First-principles data

Formula	Symmetry	Case	Functional	Remark	Result	measured
LaPd2Ga3	P6/mmm	on the lattice of LaCu2Ga3	BLYP	-	DOS within ~0.2 eV of EF 0.495 states/eV per atom	-
delafossite silver aluminate	R-3m	+2.4% biaxial strain in the (10-10) plane, other dimensions held	B1WC	-	computed bandgap 2.59 eV	unstrained AgAlO2 (R-3m): optical gap 3.6 eV (powder, diffuse reflectance)
Mg1 N1 Ti3	Pm-3m	-	PET-OMAD-S (machine-learned potential)	-	polycrystalline P-wave velocity 7.288 km s⁻¹; transverse elastic wave velocity in the polycrystal 3.880 km s⁻¹; Debye temperature (elastic) 532.6 K	-
Ca5 Ga1	P4/mmm	-	r²SCAN	-	DOS within ~0.2 eV of EF 0.893 states/eV per atom; orientationally averaged unscreened plasma frequency 3.573 eV; ωp (basal plane) 3.492 eV; intraband plasma frequency ωp (E ∥ c) 3.731 eV; direction-averaged ρλ 19.96 10⁻¹⁶ Ω m²; in-plane ρ0 × λ (⊥ c) 21.98 10⁻¹⁶ Ω m²	-
MgTiAuZn	F-43m	-	r²SCAN	-	crystallographic density Dx 8.429 g/cc; average distance from each atom to its closest neighbor 2.776 Å; a-axis lattice constant 6.412 Å; avg. NN distance at the Ti site (8 neighbors) 2.776 Å	-
Ag1 H6 Na1 Pt1	P312	-	GGA-PBEsol	-	directional harmonic mean hole mass ⟨1/mh*⟩⁻¹ 0.558 mₑ; G_Hill 8.36 GPa; E_VRH 23.07 GPa; elastic constant C11 86.29 GPa; elastic constant C12 53.57 GPa	-
N1 Zr4	Cmmm	-	PET-OMat-S (machine-learned potential)	-	atomic volume 19.5 Å^3/atom	-
SrCaNBr	R-3m	-	LDA	-	computed bandgap 2.10 eV	-
Ag1 Au1 Sn1	F-43m	-	LDA	-	min. optical phonon freq. at Γ (imag. as negative) 116.3 cm⁻¹	-
MgZn3Se2Te2	P3m1	-	vdW-DF2	-	computed bandgap 0.27 eV	-
LiAgSc2Te4	I-4	-	r²SCAN	-	min. optical phonon freq. at Γ (imag. as negative) 34.31 cm⁻¹; ⟨ε∞⟩ 6.379; directionally averaged long-wavelength refractive index 2.526; double refraction (ne − no) -0.006	-
F1 Na3 Te1	Pm-3m	-1.6% biaxial strain in the (001) plane	HSE06	-	crystallographic density Dx 3.559 g/cc; average distance from each atom to its closest neighbor 2.508 Å; minimum distance from Te to its nearest neighbors 3.261 Å; maximum first-shell bond length around tellurium 3.303 Å; strain component in the direction normal to (001) 0.920 %	-
Ge1 Se6 Si1 Zn2	R3	+0.75% uniaxial strain along [0001]	HSE06+D3(BJ)	without LO-TO splitting	highest phonon wavenumber at q = 0 (without LO–TO splitting) 383 cm⁻¹	-
Ni2 P2 Ti1	I4/mmm	on the lattice of ScNi2P2	r²SCAN	-	average distance from each atom to its closest neighbor 2.338 Å; avg. NN distance at the Ti site (16 neighbors) 2.915 Å	-
F6 Fe1 Li1	R-3	-	PET-OMat-S (machine-learned potential)	without LO-TO splitting	highest phonon wavenumber at q = 0 (without LO–TO splitting) 611 cm⁻¹	-
InGaBAlAs4	Pm	-	r²SCAN	without LO-TO splitting	highest phonon wavenumber at q = 0 (without LO–TO splitting) 555 cm⁻¹	-